Calculated properties

When CdZn₂S₃ in P3m1 (ε_[11̄00] = -3.6%, uniaxial) is calculated with TPSS, the energy relative to the unstrained structure is 7.520 meV per atom and the uniaxial stress (tension positive) is -2.333 GPa.

When Cs₂LiBiCl₆ in P4/mmm is calculated with DFT (PBE), the m_h* (harmonic average over directions) is 2.348 m0.

When Ba2SnRuO6 in P4/mmm is calculated with DFT (PBE) (remark: doubtful), the net magnetic moment μ is 0.2 Bohr magnetons per atom.

When Ta2VRu3B3 in Pmma is calculated with DFT (PBE), the unit cell dimension a is 10.81 Å, the lattice parameter b is 3.130 Å and the cell length c is 6.299 Å.

We ran PET-OMAD-S (machine-learned potential) on SnWO₅ in I4mm (at 3 GPa) and found that its atomic volume is 18 Å3/atom.

When TaNbO₅ in P2/m (-1% isotropic strain within the (010) plane) is calculated with DFT (PBEsol), the maximum first-shell bond length around tantalum is 2.046 Å and the (010) out-of-plane strain is 0.327 %.

We ran DFT (PBE) on ordered Ge₀.₅Si₁.₅C₃ in Cm (+1% isotropic strain within the (001) plane) and found that its unit cell dimension a is 17.07 Å, its lattice parameter b is 2.849 Å, its cell length c is 4.252 Å, its theoretical density is 3.795 g cm⁻³, its mean NN distance is 1.728 Å and its minimum first-shell distance around Ge is 2.239 Å.

We ran DFT (PBEsol) on NbWO₄ in P2₁/c (at 4 GPa) and found that its electronic density of states near the Fermi level (within about 0.4 eV) is 0.910 states/eV per atom.

When rhombohedral graphite (carbon) (+1.5% isotropic strain within the (0001) plane) is calculated with r²SCAN+rVV10 (remark: without LO-TO splitting), the highest Γ-point phonon frequency is 1503 cm⁻¹. In the lab, unstrained C (diamond, Fd-3m) shows a highest zone-centre phonon of 1332.3 cm⁻¹ (triply degenerate, only first-order mode, Raman).

We ran MACE-MPA-0 (machine-learned potential) on HgBa₂CoO₄ in P4/mmm and found that its bulk elastic modulus is 58 GPa.

When KScHf2O6 in Amm2 (at 15 GPa) is calculated with r2SCAN meta-GGA, the unit cell dimension a is 7.979 Å, the lattice parameter b is 5.526 Å, the cell length c is 5.689 Å, the theoretical density is 7.111 g cm⁻³, the mean NN distance is 2.053 Å and the minimum first-shell distance around O is 1.967 Å.

When InGaScAlSe₆ in Cm is calculated with DFT (PBE) (remark: doubtful), the m_h* (harmonic average over directions) is 0.649 m0.

We ran DFT (PBE) on B20 NiSi in P213 (+2% biaxial strain in the (001) plane) and found that its electronic density of states near the Fermi level (within about 0.2 eV) is 0.340 states/eV per atom, its energy relative to the unstrained structure is 3.247 meV per atom and its average of the two in-plane principal stresses (tension taken as positive) is 2.157 GPa.

We ran GLLB-SC on WMoO6 in Amm2 (at 6 GPa) and found that its calculated bandgap is 2.8 eV.

We ran GFN1-xTB (tight binding) on PbSi₉ in I4̄ (+3.6% shear deformation between [110] and [001]) and found that its energy relative to the unstrained structure is 4.753 meV per atom and its shear stress is 1.800 GPa.

When AsVSe4 in P-6m2 is calculated with DFT-LDA, the net magnetic moment μ is 0.1 Bohr magnetons per atom.

We ran DFT (PBE) on molybdenum (Mo) in Fm3̄m (remark: doubtful: the cell is unstable against strain in DFT) and found that its stiffness matrix element C11 is 100.9 GPa, its stiffness matrix element C12 is 307.4 GPa and its stiffness matrix element C44 is -26.51 GPa.

We ran PET-MAD-S 1.6 (machine-learned potential) on MoNbAl₄ in P2 and found that its formation energy is -0.2 eV/atom.

We ran DFT (PBE) on Hf3ZrC2N2 in C2/m and found that its minimum first-shell distance around Zr is 2.329 Å and its maximum first-shell bond length around zirconium is 2.331 Å.

We ran revTPSS on Fe₆AgNi in P6̄m2 and found that its electronic density of states near the Fermi level (within about 0.2 eV) is 1.252 states/eV per atom, its spin polarization around the Fermi energy is -46.13 % and its largest on-site spin moment is 2.480 μ_B.

When silver hydrogen fluoride (AgHF₂) in R3̄m is calculated with DFT (PBEsol), the low-frequency dielectric constant is 7.

We ran DFT-LDA on Cd₃Sc₂SiO₈ in Cm and found that its theoretical density is 5.644 g cm⁻³, its mean NN distance is 1.969 Å, its unit cell dimension a is 18.00 Å, its lattice parameter b is 3.170 Å, its cell length c is 6.098 Å and its interaxial angle β in the conventional cell is 99.59 degrees.

We ran HSE06 hybrid DFT on H4CoO2BrCl in Cm (spins alternating (001) planes) and found that its calculated bandgap is 4.4 eV.

We ran DFT (PBE) on Li₂RhGa in F4̄3m (fixed Li₂AuGa cell) and found that its electronic density of states near the Fermi level (within about 0.2 eV) is 0.383 states/eV per atom, its average band velocity magnitude at E_F is 6.913 10⁵ m/s, its orientationally averaged unscreened plasma frequency is 5.789 eV and its ρ_0λ averaged over transport directions is 10.85 10⁻¹⁶ Ω m².

When Nb₄CoS₈ in P6₃/mmc is calculated with MACE-MPA-0 (machine-learned potential), the atomic volume is 18 Å3/atom.

When Ta4BC in I422 is calculated with PET-OMAD-S (machine-learned potential), the atomic volume is 13 Å3/atom.

We ran PBE+D4 on InGa2AlO6 in Cm (+0.8% biaxial strain in the (001) plane) and found that its electron effective mass m* is 0.23 m0.

We ran PET-OMat-S (machine-learned potential) on BaGa₂As₂ in P2₁/c (-1.2% isotropic strain within the (001) plane) and found that its atomic volume is 27 Å3/atom. As measured, unstrained BaGa2As2 (P21/c) has a volume of 25.62 Å³/atom (200 K, diffraction).

We ran PET-OMat-S (machine-learned potential) on MoTa2VO8 in Cm and found that its atomic volume is 14 Å3/atom.

When LaLuO3 in C2/m (+0.75% uniaxial strain along [010]) is calculated with DFT (PBE) (remark: doubtful), the m_h* (harmonic average over directions) is 2.401 m0.

We ran PET-OMat-S (machine-learned potential) on Zr2PbSi3 in C2/m and found that its minimum optical phonon frequency ω_min at the Γ point (imaginary modes negative) is 63.28 cm⁻¹.

We ran PET-OMAD-S+D3(BJ) (machine-learned potential) on orthorhombic SiS2 in Ibam and found that its atomic volume is 22 Å3/atom. When it is measured, the volume is 24.96 Å³/atom (diffraction).